DFT results

According to r²SCAN, Sn2HfTiO6 in I4mm (on the lattice of Ge2HfTiO6) has a wavenumber of the lowest-lying optical phonon at the Brillouin zone centre (negative if imaginary) of -85.18 1/cm.
At the mBJ level, Cs3Bi in Fm-3m shows a conduction-band effective mass of 0.20 m_e.
At the PW91 level, Pt3In5Al in P3m1 shows an electronic density of states near the Fermi level (within about 0.2 eV) of 0.375 states/eV per atom.
According to r²SCAN, WMoGe2Si2 in Amm2 (remark: doubtful) has an electronic density of states near the Fermi level (within about 0.2 eV) of 0.095 states/eV per atom.
According to EAM (force field), Pt2NiAg2Cu7 intermetallic in Pmmm (under biaxial strain of -2.4% in the (001) plane) has a total energy per atom referenced to zero strain of 5.467 meV per atom and an average in-plane stress (tensile positive) of -3.109 GPa.
According to LDA, Al4PAs2Sb in R3m has a computed VBM–CBM gap of 0.38 eV.
At the r²SCAN level, NiRu intermetallic in R-3m shows an electronic density of states near the Fermi level (within about 0.2 eV) of 1.193 states/eV per atom and an average Fermi velocity of 4.024 10⁵ m/s.
According to PBE, sibirskite (CaHBO3) (under biaxial strain of +1% in the (001) plane) has a volume of 11.0 A^3/atom. As measured, unstrained CaHBO3 (P21/c) has a volume of 10.61 Å³/atom (diffraction).
At the r²SCAN level, the cobalt nickel silicide CoNiSi in F-43m shows a total magnetic moment per atom of 0.64 μB per atom.
At the SevenNet-0 (machine-learned potential) level, the tantalum tungsten carbide TaW3C2 in P63/mmc shows a formation energy per atom of 0.01 eV per atom.
According to PBEsol, KLaTiO4 in P4/nmm (+0.8% biaxial strain in the (001) plane) has a computed VBM–CBM gap of 2.38 eV. Measurements on unstrained KLaTiO4 (P4/nmm) find a band gap of 4.09 eV (powder).
At the PBE level, Nb2Co3Ag intermetallic in R-3m shows a computed VBM–CBM gap of 0.00 eV.
At the optB88-vdW level, zircon-type HfSiO4 ([100], [001] shear strain component = +1.12%) shows a total energy per atom referenced to zero strain of 0.488 meV per atom and a shearing stress (τ) of 1.281 GPa.
According to r²SCAN, the zinc cadmium telluride ZnCdTe2 in P-4m2 (under biaxial strain of +3.6% in the (001) plane) has a computed VBM–CBM gap of 1.22 eV.
According to PBE, the europium zinc aluminum phosphide EuZnAlP2 in P21/m (uniaxial strain ∥ [010]: +2.25%) has a computed VBM–CBM gap of 0.00 eV.
At the revPBE level, Cd4HgTe5 in R3m (-0.8% biaxial strain in the (0001) plane) shows a computed lowest direct band-gap energy E_dir of 0.266 eV. Experiment gives unstrained Cd4HgTe5 (alloy, F-43m) a band gap of 1.05 eV (300 K, optical transmission).
At the r2SCAN+D4 level, Na2SiO3 in Cmc21 (under biaxial strain of +1% in the (010) plane) (remark: doubtful) shows a hole effective mass mh* harmonically averaged over directions of 3.304 m_e.
According to PBEsol, the indium gallium phosphide InGaP2 in P3m1 ((0001)-plane biaxial strain: +2.4%, cell clamped out of plane) has a computed VBM–CBM gap of 0.40 eV. When unstrained InGaP2 (phase not stated) is measured, the band gap is 1.8 eV.
At the PBEsol level, MgCu2GeTe4 in I-4 shows a volume of 27.9 A^3/atom.
At the SevenNet-l3i5 (machine-learned potential) level, the zirconium titanium oxide ZrTi3O8 in C222 shows a formation energy per atom of -3.10 eV per atom.
At the PBE level, La7Co3 intermetallic in P63mc (with the lattice vectors of La7Pd3) shows a ⟨dNN⟩ of 2.746 Å and a ⟨d⟩ from the Co site to its 6 NNs of 2.950 Å.
At the PBE level, FePt2Ni9 intermetallic in Cmmm (under biaxial strain of +4.5% in the (001) plane) shows a maximum distance from Fe to its first-shell neighbors of 2.680 Å and an out-of-plane strain normal to (001) of -5.811 %.
According to r²SCAN, a free-standing 2D crystal of PbSb2Te4 has a formation energy per atom of -0.22 eV per atom.
At the PBE+D3(BJ) level, Al2B4N5As in P3m1 shows a volume of 10.6 A^3/atom.